First-principles data

crystal & space group & case & measured & functional & result \\
\hline
Ti3Al & P63/mmc & at 1.5 GPa & Ti3Al (P63/mmc) at ambient pressure: C44 = 64.1 GPa (single crystal, rectangular parallelepiped resonance), Poisson's ratio = 0.31 (polycrystal, 298 K), Debye temperature = 495 K (polycrystal, calorimetric, specific heat) & GGA-PBEsol & C44 60.90 GPa; ν_VRH 0.290; longitudinal wave speed cL in a polycrystal 6.869 km s⁻¹; transverse acoustic velocity vT in polycrystalline form 3.733 km s⁻¹; Debye temperature ΘD from the average sound velocity 493.0 K \\
NaN3 & R-3m & - & - & DFT-LDA & C44 -8.71 GPa \\
InP & - & pressure: 8 GPa & InP (F-43m) at ambient pressure: C44 = 45.6 GPa, Poisson's ratio = 0.36, transverse speed of sound = 3.08 km/s; InP (zincblende, F-43m) at ambient pressure: longitudinal speed of sound = 5.13 km/s (300 K), Debye temperature = 321 K (0 K) & GGA-PBEsol & C44 42.51 GPa; ν_VRH 0.364; longitudinal wave speed cL in a polycrystal 5.197 km s⁻¹; transverse acoustic velocity vT in polycrystalline form 2.400 km s⁻¹; Debye temperature ΘD from the average sound velocity 282.9 K \\
beta-NiAl & - & - & C44 = 113 GPa (β2 (CsCl type), single crystal, 298 K), Poisson's ratio = 0.307 & GGA-PBEsol & C44 129.0 GPa; ν_VRH 0.305; longitudinal wave speed cL in a polycrystal 6.767 km s⁻¹; transverse acoustic velocity vT in polycrystalline form 3.584 km s⁻¹; Debye temperature ΘD from the average sound velocity 525.0 K \\
ScAuAl & P6_3mc & - & - & PET-OMat-S (machine-learned potential) & C44 42.22 GPa; ν_VRH 0.288; longitudinal wave speed cL in a polycrystal 4.360 km s⁻¹; transverse acoustic velocity vT in polycrystalline form 2.378 km s⁻¹; Debye temperature ΘD from the average sound velocity 298.3 K \\
RuWN & P4/nmm & - & - & PET-MAD-S 1.6 (machine-learned potential) & C44 59.58 GPa; ν_VRH 0.341; longitudinal wave speed cL in a polycrystal 5.871 km s⁻¹; transverse acoustic velocity vT in polycrystalline form 2.884 km s⁻¹; Debye temperature ΘD from the average sound velocity 427.4 K \\
Ti2NbCN2 & I4/mmm & - & - & PET-MAD-S 1.6 (machine-learned potential) & C44 125.6 GPa; ν_VRH 0.244; longitudinal wave speed cL in a polycrystal 8.748 km s⁻¹; transverse acoustic velocity vT in polycrystalline form 5.088 km s⁻¹; Debye temperature ΘD from the average sound velocity 775.2 K \\
tetragonal NiZn & - & - & - & PET-OMAD-S (machine-learned potential) & C44 110.8 GPa; ν_VRH 0.299; longitudinal wave speed cL in a polycrystal 5.385 km s⁻¹; transverse acoustic velocity vT in polycrystalline form 2.883 km s⁻¹; Debye temperature ΘD from the average sound velocity 424.9 K \\
CdHgZnTe3 & P3m1 & - & - & GGA-PBEsol & C44 14.29 GPa; ν_VRH 0.335; longitudinal wave speed cL in a polycrystal 3.158 km s⁻¹; transverse acoustic velocity vT in polycrystalline form 1.572 km s⁻¹; Debye temperature ΘD from the average sound velocity 165.1 K \\
Sr2N & R-3m & - & - & PET-OMAD-S (machine-learned potential) & C44 1.89 GPa; ν_VRH 0.277 \\
LaSe & Fm-3m & on the lattice of LaSb & - & GGA-PBEsol & C44 17.32 GPa; intraband plasma frequency ωp (isotropic average) 4.481 eV; ⟨ρλ⟩ (orientational average) 13.57 10⁻¹⁶ Ω m²; ν_VRH 0.172; longitudinal wave speed cL in a polycrystal 3.118 km s⁻¹; transverse acoustic velocity vT in polycrystalline form 1.962 km s⁻¹ \\
Ti2TaRu3 & P4/mmm & - & - & GGA-PBEsol & C44 94.19 GPa; intraband plasma frequency ωp (isotropic average) 4.182 eV; ωp (basal plane) 4.407 eV; Drude plasma energy ħω_p along the c axis 3.693 eV; ⟨ρλ⟩ (orientational average) 13.77 10⁻¹⁶ Ω m²; (ρλ)_ab 12.89 10⁻¹⁶ Ω m² \\